First-principles data

ordered Sn0.25Si0.25Ge0.5 (R3m, rhombohedral), -3% equibiaxial strain in (0001) / PET-MAD-S 1.6 (machine-learned potential) / energy relative to the unstrained cell 19.03 meV/atom / mean in-plane stress, positive in tension -4.263 GPa
rutile titanium(IV) oxide (P4_2/mnm, tetragonal), uniaxially strained by +1% along [001] / GFN1-xTB (tight binding) / volume 9.3 Å³ per atom [observed: unstrained TiO2 (P42/mnm): volume = 10.39 Å³/atom (diffraction)]
MoSSe (P-6m2, hexagonal), +2.25% shear deformation between [11-20] and [1-100] / PBE+D3(BJ) (remark: without LO-TO splitting) / highest zone-center phonon frequency 455 cm⁻¹ [observed: MoSSe (P3m1): highest zone-centre phonon = 442 cm⁻¹ (film, 1 layer, 10 K, Raman)]
TaSi3C4 (P3m1) / PBEsol / formation energy -0.04 eV per atom
In3GaAsSb3 (Pmm2), +5.4% shear strain between [100] and [010] / r2SCAN / energy relative to the unstrained cell 4.850 meV/atom / shear stress 0.932 GPa
Ba2PbMoO6 (P4/mmm, tetragonal) / MACE-MPA-0 (machine-learned potential) / elastic constant C44 45.98 GPa
ordered Hf0.25Zr0.5Ti0.25Si (Pmm2, orthorhombic) / PET-MAD-S 1.6 (machine-learned potential) / lowest optical phonon at the zone centre (negative if imaginary) -30.48 cm⁻¹
CuMgO2 (P4/mmm, tetragonal), fixed CuMnO2 cell / PBEsol / net magnetic moment 0.00 μB per atom
titanium disulphide (TiS2) (P6_3/mmc, hexagonal), external pressure of 4 GPa / MACE-MPA-0 (machine-learned potential) / volume 18.5 Å³ per atom [observed: TiS2 (C2/m) at ambient pressure: volume = 39.12 Å³/atom (diffraction)]
Sb2Sn2O7 (Fd-3m, cubic) / PBEsol / volume 13.2 Å³ per atom
PdAg3 (I4/mmm, tetragonal), +3% [001] uniaxial strain, lateral dimensions fixed / LDA / density of states within about 0.2 eV of the Fermi level 0.295 states/eV per atom / mean Fermi velocity 9.790 10⁵ m/s / energy relative to the unstrained cell 7.551 meV/atom / uniaxial stress, positive in tension 5.171 GPa
4H-zinc monosulfide, +3.6% equibiaxial strain in (0001) / Stillinger-Weber (force field) / energy relative to the unstrained cell 15.65 meV/atom / mean in-plane stress, positive in tension 3.878 GPa
AlBN2 (P3m1, trigonal), -3.6% equibiaxial strain in (0001) / PBE / strain normal to the (0001) plane 1.194 %
GaAlO3 (Cm, monoclinic), uniaxially strained by +2% along [010] / PBE / mean electron effective mass 0.30 electron masses
diantimony trisulfide (Sb2S3), 2D slab, ε = +4.8% along the shortest lattice translation, zero transverse strain / PBEsol / energy relative to the unstrained cell 13.90 meV/atom / uniaxial stress, positive in tension 3.499 N/m
CaMnBi2 (P4/nmm, tetragonal), -3% biaxial strain in (110), no Poisson relaxation / PBEsol / mean distance to the nearest neighbour 2.935 Å / shortest distance from Mn to its first shell of neighbours 2.748 Å / longest distance from Mn to its first shell of neighbours 2.748 Å
Hg6S3Te2Se (P31m, trigonal) / PBE / formation energy -0.13 eV per atom
Mg2LaNi6Cu3 (P63/mmc) / PBE / largest spin moment on one atom 0.000 μB
HfCrSb2 (P-3m1, trigonal), fixed TiCrSb2 cell / PW91 / density of states within about 0.2 eV of the Fermi level 0.626 states/eV per atom / mean Fermi velocity 3.334 10⁵ m/s / spin polarisation near the Fermi level 29.04 % / largest spin moment on one atom 2.995 μB
Ge2ZrTiO6 (Fm-3m) / PBEsol / density 5.077 g/cm³ / mean distance to the nearest neighbour 2.108 Å / lattice constant a 7.924 Å / mean distance from the Ge site to its 12 nearest neighbours 2.802 Å
Ca2AlSb (Amm2, orthorhombic) / LDA / formation energy -0.67 eV per atom
Mo (Im-3m) / PBEsol+SOC / volume 15.3 Å³ per atom [observed: volume = 15.57 Å³/atom (diffraction)]
wurtzite CuCl (P63mc) / PBE / volume 20.0 Å³ per atom [observed: volume = 21.25 Å³/atom (diffraction)]
Cu2HgSiSe4 (I-4, tetragonal) / PBE / formation energy -0.26 eV per atom
fcc aluminium / PBE / longitudinal speed of sound in a polycrystal 6.717 km/s / transverse speed of sound in a polycrystal 3.477 km/s / elastic Debye temperature 455.8 K [observed: longitudinal speed of sound = 6400 m/s, or 6.4 km/s (298 K), transverse speed of sound = 3.111 km/s (298 K, quasi-isotropic), Debye temperature = 428 K (fcc)]
ordered KSn0.5Ge0.5I3 (Pm, monoclinic) / r2SCAN / formation energy -1.05 eV per atom
YCr6Ge6 (P6/mmm, hexagonal) / PBE / largest spin moment on one atom 0.000 μB
ordered Ta0.5Nb0.5As (Imm2, orthorhombic), +1% biaxial strain in (001), no Poisson relaxation / r2SCAN / lowest optical phonon at the zone centre (negative if imaginary) 128.8 cm⁻¹
ordered AlP0.5As0.25Sb0.25 (Pmm2, orthorhombic) / PBE / theoretical smallest direct gap 0.729 eV
Zn2HgS2Te (P3m1, trigonal) / r2SCAN / volume 24.3 Å³ per atom
In2ScLaO6 (P-6m2, hexagonal) / MACE-MPA-0 (machine-learned potential) / formation energy -2.44 eV per atom
bct elemental tin (I4/mmm, tetragonal) / LDA+SOC / volume 25.6 Å³ per atom [observed: volume = 29.51 Å³/atom (diffraction)]